Simulation summary

Cu5Hg (Cmmm)
functional: r²SCAN
lowest optical phonon at the zone centre (negative if imaginary): 81.60 cm⁻¹

Ce2AsCl2I (P4mm), +2% uniaxial strain along [001]
functional: GGA-PBEsol
net magnetic moment: 0.3 μB/atom

C10F8N2 (P2_1/c)
functional: GW (G0W0 from r2SCAN)
calculated band gap: 5.7 eV

Mn2Li3Au3 (Pmmm)
functional: r²SCAN
remark: not the ground state
lowest optical phonon at the zone centre (negative if imaginary): 24.01 cm⁻¹

CdSiP2 (P-4m2)
functional: r²SCAN
density: 3.958 g/cm³
mean distance to the nearest neighbour: 2.348 Å
lattice constant a: 3.779 Å
lattice constant c: 5.948 Å
mean distance from the Si site to its 4 nearest neighbours: 2.286 Å
experimental value: CdSiP2 (chalcopyrite, I-42d): density 3.97 g/cm³ (pycnometric)

TaSiC2 (R3m)
functional: LDA
calculated band gap: 0.0 eV

CdSn2Te3 (I4/mmm)
functional: HSE
remark: doubtful: it includes the strain energy of another functional's geometry
formation energy: -0.3 eV/atom

Ti2MoNi (Fm-3m)
functional: EAM (force field)
volume: 16 Å³/atom

cubic antiperovskite Ca3GeO (Pm-3m), +3% equibiaxial strain in (001)
functional: PET-OMAD-S (machine-learned potential)
volume: 21 Å³/atom
experimental value: unstrained Ca3GeO (Pm-3m): volume 21.14 Å³/atom (diffraction)

Ni3Pt4Cu (P4/mmm), ε_[001] = +3%, uniaxial
functional: r²SCAN
density of states within about 0.2 eV of the Fermi level: 0.916 states/eV per atom
spin polarisation near the Fermi level: -59.07 %
largest spin moment on one atom: 1.006 μB

La5TiSe4 (I4/m)
functional: PET-OMat-S (machine-learned potential)
bulk modulus: 54 GPa

BaCuZn2 (Cmcm)
functional: PET-OMat-S (machine-learned potential)
formation energy: -0.2 eV/atom

Sr3Bi2 (P-3m1)
functional: LDA
remark: doubtful: it includes the strain energy of another functional's geometry
energy relative to the R-3 structure: 32.96 meV/atom

TbMn4Au (F-43m)
functional: PET-OMat-S (machine-learned potential)
remark: not the ground state
lowest optical phonon at the zone centre (negative if imaginary): 91.64 cm⁻¹

kyanite (Al2SiO5) (P-1), ε_[010] = +3%, uniaxial
functional: PET-OMat-S (machine-learned potential)
energy relative to the unstrained cell: 7.595 meV/atom
uniaxial stress, positive in tension: 8.370 GPa

YC (P6_3/mmc)
functional: RPA@r2SCAN
energy relative to the Cmcm structure: 184.4 meV/atom

Sn3S4Te2 (P3m1), on the lattice of Zr3S4Te2
functional: MS2
calculated band gap: 0.0 eV

Nb3Ru4Zn (R-3m)
functional: PET-OMat-S (machine-learned potential)
formation energy: -0.3 eV/atom

AuZn5 (P-62m)
functional: r²SCAN
lattice constant a: 4.791 Å
lattice constant c: 4.391 Å
density: 9.969 g/cm³
mean distance to the nearest neighbour: 2.710 Å

CdHg2Zn2Se5 (R3m), R3m order with 12% unlike pairs
functional: PET-MAD-S 1.6+D3(BJ) (machine-learned potential)
formation energy: -0.6 eV/atom

CuSn2O3 (P4mm)
functional: LDA
density of states within about 0.4 eV of the Fermi level: 0.325 states/eV per atom

CsNa2TaSe4 (I-42m)
functional: PET-MAD-S 1.6+D3(BJ) (machine-learned potential)
volume: 32 Å³/atom

In2Si2O7 (C2/m), pressure: 10 GPa
functional: HSE
onset of strong absorption (10 per μm): 6.801 eV
reflectance at 589 nm: 6.719 %
refractive index at 589 nm: 1.700
extinction coefficient at 589 nm: 0.000
refractive index at 193 nm: 1.964
extinction coefficient at 193 nm: 0.105

LiNbIrTl (F-43m)
functional: r²SCAN
elastic constant C44: 78.13 GPa
Poisson's ratio (Hill average): 0.343
longitudinal speed of sound in a polycrystal: 4.332 km/s
transverse speed of sound in a polycrystal: 2.115 km/s
elastic Debye temperature: 279.4 K